Crystal	Space group	Case	Method	Remark	Result	measured
Ca3CdF8	Pm-3m, no. 221	-	PET-OMAD-S (machine-learned potential)	-	directionally averaged lattice thermal conductivity κL at 300 K 4.212 W/mK; isotropic average of the lattice thermal conductivity tensor at 300 K in the absence of isotopic disorder 4.225 W/mK	-
GaAlAsSb	Pmm2, no. 25	-	DFT-r2SCAN	-	directionally averaged lattice thermal conductivity κL at 300 K 36.77 W/mK; isotropic average of the lattice thermal conductivity tensor at 300 K in the absence of isotopic disorder 37.45 W/mK	-
Cd2TeS	P-4m2, no. 115	-	PET-OMAD-S (machine-learned potential)	-	directionally averaged lattice thermal conductivity κL at 300 K 4.470 W/mK; phonon thermal conductivity perpendicular to the c-axis at 300 K 4.887 W/mK; c-axis lattice thermal conductivity at 300 K 3.635 W/mK; isotropic average of the lattice thermal conductivity tensor at 300 K in the absence of isotopic disorder 4.541 W/mK	-
zinc-blende cadmium(II) selenide	F-43m, no. 216	-	DFT-PBEsol	-	directionally averaged lattice thermal conductivity κL at 300 K 9.143 W/mK; isotropic average of the lattice thermal conductivity tensor at 300 K in the absence of isotopic disorder 9.467 W/mK	CdSe (wurtzite, P63mc): thermal conductivity = 0.09 W/(cm K), or 9 W/(m K) (300 K)
anatase TiO2	I41/amd	+0.8% biaxial strain in the (001) plane	PET-OMat-S (machine-learned potential)	-	directionally averaged lattice thermal conductivity κL at 300 K 6.045 W/mK; phonon thermal conductivity perpendicular to the c-axis at 300 K 7.272 W/mK; c-axis lattice thermal conductivity at 300 K 3.591 W/mK; isotropic average of the lattice thermal conductivity tensor at 300 K in the absence of isotopic disorder 6.055 W/mK	TiO2 (I41/amd): thermal conductivity = 13.9 W/(m K) (film, 345 nm, in the basal plane, 295 K, beam-offset time-domain thermoreflectance), thermal conductivity = 4.3 W/(m K) (film, 345 nm, along c, 295 K, time-domain thermoreflectance); TiO2 (anatase, I41/amd): thermal conductivity = 5.7 W/(m K) (300 nm polycrystalline sputtered film, through-thickness, electrical conductivity below 3 S/m, pulsed light heating thermoreflectance)
RbBiO2	C2/c	-	DFT-r2SCAN	doubtful	directionally averaged lattice thermal conductivity κL at 300 K 1.913 W/mK; isotropic average of the lattice thermal conductivity tensor at 300 K in the absence of isotopic disorder 1.916 W/mK	-
zinc-blende cadmium(II) telluride	F-43m, no. 216	under uniaxial strain of +4.5% in the [110] direction	DFT-PBEsol	doubtful	directionally averaged lattice thermal conductivity κL at 300 K 5.959 W/mK; isotropic average of the lattice thermal conductivity tensor at 300 K in the absence of isotopic disorder 6.080 W/mK	unstrained CdTe (F-43m): thermal conductivity = 0.06 W/(cm K) (298 K, approximate value)
InAl3N4	P3m1, no. 156	-	PET-OMAD-S (machine-learned potential)	-	directionally averaged lattice thermal conductivity κL at 300 K 86.40 W/mK; phonon thermal conductivity perpendicular to the c-axis at 300 K 113.8 W/mK; c-axis lattice thermal conductivity at 300 K 31.60 W/mK; isotropic average of the lattice thermal conductivity tensor at 300 K in the absence of isotopic disorder 86.82 W/mK	-
rhombohedral BaTiO3	R3m	-	PET-OMat-S+D3(BJ) (machine-learned potential)	-	directionally averaged lattice thermal conductivity κL at 300 K 7.142 W/mK; phonon thermal conductivity perpendicular to the c-axis at 300 K 7.566 W/mK; c-axis lattice thermal conductivity at 300 K 6.294 W/mK; isotropic average of the lattice thermal conductivity tensor at 300 K in the absence of isotopic disorder 7.171 W/mK	BaTiO3 (P4mm): thermal conductivity = 6.2 W/(m K) (300 K), thermal conductivity = 5.5 W/(m K) (in the basal plane, 300 K, steady state), thermal conductivity = 2.6 W/(m K) (single crystal, along c, 295 K, frequency-domain thermoreflectance)
RbLaS2	R3m, no. 160	-	PET-MAD-S 1.6 (machine-learned potential)	-	directionally averaged lattice thermal conductivity κL at 300 K 2.416 W/mK; phonon thermal conductivity perpendicular to the c-axis at 300 K 3.008 W/mK; c-axis lattice thermal conductivity at 300 K 1.232 W/mK; isotropic average of the lattice thermal conductivity tensor at 300 K in the absence of isotopic disorder 2.428 W/mK	-
rock-salt BaO	Fm-3m	at 0.5 GPa	DFT-r2SCAN	-	directionally averaged lattice thermal conductivity κL at 300 K 3.989 W/mK; isotropic average of the lattice thermal conductivity tensor at 300 K in the absence of isotopic disorder 3.996 W/mK	BaO (Fm-3m) at ambient pressure: thermal conductivity = 2.3 W/(m K) (300 K)
α-germanium(II) telluride	R3m, no. 160	-	PET-OMAD-S (machine-learned potential)	-	directionally averaged lattice thermal conductivity κL at 300 K 5.888 W/mK; phonon thermal conductivity perpendicular to the c-axis at 300 K 5.976 W/mK; c-axis lattice thermal conductivity at 300 K 5.710 W/mK; isotropic average of the lattice thermal conductivity tensor at 300 K in the absence of isotopic disorder 6.038 W/mK	thermal conductivity = 4.4 W/(m K), thermal conductivity = 1.75 W/(m K) (polycrystal, 295 K, less the electrons' part, laser flash)
ScInN2	Pmmn, no. 59	under uniaxial strain of -2% in the [001] direction	PET-OMAD-S (machine-learned potential)	-	directionally averaged lattice thermal conductivity κL at 300 K 11.47 W/mK; isotropic average of the lattice thermal conductivity tensor at 300 K in the absence of isotopic disorder 11.48 W/mK	-
Ga8Sb7As	F-43m, no. 216	-	PET-MAD-S 1.6+D3(BJ) (machine-learned potential)	-	directionally averaged lattice thermal conductivity κL at 300 K 25.64 W/mK; isotropic average of the lattice thermal conductivity tensor at 300 K in the absence of isotopic disorder 26.04 W/mK	-
NaCuS	P6_3/mmc, no. 194	-	DFT-r2SCAN	-	directionally averaged lattice thermal conductivity κL at 300 K 3.377 W/mK; phonon thermal conductivity perpendicular to the c-axis at 300 K 4.361 W/mK; c-axis lattice thermal conductivity at 300 K 1.409 W/mK; isotropic average of the lattice thermal conductivity tensor at 300 K in the absence of isotopic disorder 3.416 W/mK	-
B3 aluminium antimonide	-	-	PET-OMat-S+D3(BJ) (machine-learned potential)	-	directionally averaged lattice thermal conductivity κL at 300 K 40.01 W/mK; isotropic average of the lattice thermal conductivity tensor at 300 K in the absence of isotopic disorder 40.72 W/mK	thermal conductivity = 0.56 W/(cm K) (zincblende, polycrystal, 300 K, large grain)